{"compound": "La3Sb2Se", "space_group": "P-3m1", "method": "WC", "DOS within ~0.2 eV of E_F [states/eV per atom]": 0.389}
{"compound": "PbSi4C", "space_group": "Imm2", "method": "LDA+SOC", "DOS within ~0.2 eV of E_F [states/eV per atom]": 0.291}
{"compound": "ordered YP0.5Sb0.5", "space_group": "P4/mmm", "method": "HSE06", "enthalpy of formation [eV atom⁻¹]": -1.52}
{"compound": "CrB4", "space_group": "Pnnm", "method": "PBEsol", "volume [Å3/atom]": 7.2, "measured": "CrB4 (Immm): volume 7.45 Å³/atom (diffraction)"}
{"compound": "Zr3CuAu2Ga3Sn3", "space_group": "P-1", "system": "-3% biaxial strain in the (010) plane", "method": "PET-MAD-S 1.6 (machine-learned potential)", "energy relative to the unstrained structure [meV per atom]": 19.61, "average in-plane stress (tensile positive) [GPa]": -5.655}
{"compound": "BeMg4SSe4", "space_group": "R3m", "method": "PET-OMat-S (machine-learned potential)", "incompressibility [GPa]": 50}
{"compound": "NaInSe2", "space_group": "P-3m1", "method": "PBEsol", "enthalpy of formation [eV atom⁻¹]": -0.79}
{"compound": "Mg4TaPN6", "space_group": "Cm", "method": "PBEsol", "lowest zone-center optical phonon frequency (negative if imaginary) [cm⁻¹]": 160.7, "average electronic part of the relative permittivity": 4.933, "polarization-averaged long-wavelength refractive index": 2.221}
{"compound": "CaCu2Al", "space_group": "P6_3/mmc", "method": "HSE06", "volume [Å3/atom]": 19.7}
{"compound": "Sc2CAs", "space_group": "P6_3/mmc", "method": "BEEF-vdW", "enthalpy of formation [eV atom⁻¹]": -0.86}
{"compound": "LuFCl2", "space_group": "C2/c", "system": "at 8 GPa", "method": "r²SCAN", "static dielectric constant": 9.0}
{"compound": "ordered Ge2.5Si0.5N4", "space_group": "F-43m", "method": "rSCAN", "calculated band gap E_g [eV]": 2.50}
{"compound": "Hf5Zn", "space_group": "P-62m", "method": "r²SCAN", "remark": "without LO-TO splitting", "highest Γ-point phonon frequency [cm⁻¹]": 157}
{"compound": "Rb2BaThTe4", "space_group": "P2/m", "method": "r²SCAN", "average distance from the Te site to the atoms in its nearest-neighbour shell [Å]": 3.186}
{"compound": "LuMn2Sb2", "space_group": "P-3m1", "method": "r²SCAN", "DOS within ~0.2 eV of E_F [states/eV per atom]": 0.557, "VRH shear modulus G [GPa]": 28.67, "Hill-averaged Young's modulus [GPa]": 74.87, "highest spin moment of any atom [Bohr magnetons]": 4.051, "Voigt-Reuss-Hill Poisson ratio ν_VRH": 0.306, "polycrystalline longitudinal sound velocity [km s⁻¹]": 3.746}
{"compound": "Cu3SbS4", "space_group": "P-43m", "system": "-2.4% uniaxial strain along [111]", "method": "r²SCAN", "unit-cell edge length a [Å]": 5.357, "ρ_calc [g/cm3]": 4.762, "mean nearest-neighbor separation [Å]": 2.296, "shortest Cu–neighbor distance in the first coordination shell [Å]": 2.275, "largest Cu–ligand distance in the first coordination shell [Å]": 2.286, "average transverse strain [%]": 0.742, "measured": "unstrained Cu3SbS4 (famatinite, I-42m): density 4.52 g/cm³ (given as specific gravity)"}
{"compound": "TiCu3", "space_group": "Pm-3m", "system": "on the lattice of TiPd3", "method": "MACE-MPA-0 (machine-learned potential)", "remark": "without LO-TO splitting", "highest Γ-point phonon frequency [cm⁻¹]": 153}
{"compound": "Co3Al", "space_group": "Pm-3m", "method": "HSE06", "volume [Å3/atom]": 11.9}
{"compound": "Hf3Sn", "space_group": "Pm-3n", "method": "PBEsol", "incompressibility [GPa]": 118}
{"compound": "ordered In1.25Ga0.25Al0.5O3", "space_group": "P1", "system": "+3% biaxial strain in the (100) plane", "method": "r²SCAN", "remark": "doubtful: the result may have an error that comes from the set-up or the analysis", "largest O–ligand distance in the first coordination shell [Å]": 2.379}
{"compound": "Sr4Sb3AsH4", "space_group": "Cm", "method": "r²SCAN", "CBM effective mass [m_e]": 0.41}
{"compound": "ordered Mg0.6Hg0.4S0.2Se0.8", "space_group": "R3m", "method": "r2SCAN+SOC", "volume [Å3/atom]": 26.7}
{"compound": "KVCl6", "space_group": "R-3", "method": "r²SCAN", "ρ_calc [g/cm3]": 2.464, "mean nearest-neighbor separation [Å]": 2.401, "unit-cell edge length a [Å]": 9.258, "cell length c [Å]": 8.247, "⟨d⟩ from the K site to its 12 NNs [Å]": 3.484}
{"compound": "MgCdSe2", "space_group": "R3m", "method": "r²SCAN", "ρ_calc [g/cm3]": 4.445, "mean nearest-neighbor separation [Å]": 2.593, "unit-cell edge length a [Å]": 4.273, "cell length c [Å]": 20.88, "minimum Cd–neighbor distance d_min [Å]": 2.645}
{"compound": "InVSe2", "space_group": "P-6m2", "method": "WC", "DOS within ~0.2 eV of E_F [states/eV per atom]": 0.557, "⟨v_F⟩ [10⁵ m/s]": 3.504}
{"compound": "ordered Sc0.25Al0.75N", "space_group": "Amm2", "system": "at 4 GPa", "method": "DD-PBE0", "calculated band gap E_g [eV]": 4.32}
{"compound": "Co2Fe3", "space_group": "C2/m", "system": "+1.2% biaxial strain in the (001) plane", "method": "MEAM (force field)", "lowest zone-center optical phonon frequency (negative if imaginary) [cm⁻¹]": 90.54}
{"compound": "V4C3O", "space_group": "Cmmm", "method": "PBEsol", "enthalpy of formation [eV atom⁻¹]": -0.90}
{"compound": "ordered Sr0.5Ca0.5TiN2", "space_group": "P4mm", "method": "DSH", "calculated direct gap E_g,dir [eV]": 2.228}
{"compound": "YZrInGa", "space_group": "P4mm", "method": "HSE06", "remark": "doubtful", "⟨v_F⟩ [10⁵ m/s]": 4.251}
{"compound": "Na2SiS3", "space_group": "Cmc2_1", "method": "PBEsol", "lowest zone-center optical phonon frequency (negative if imaginary) [cm⁻¹]": 66.33, "average electronic part of the relative permittivity": 3.838, "polarization-averaged long-wavelength refractive index": 1.959}
{"compound": "Na2Pd3Se4", "space_group": "Fmmm", "method": "WC", "remark": "doubtful: it includes the strain energy of another functional's geometry", "enthalpy of formation [eV atom⁻¹]": -0.56}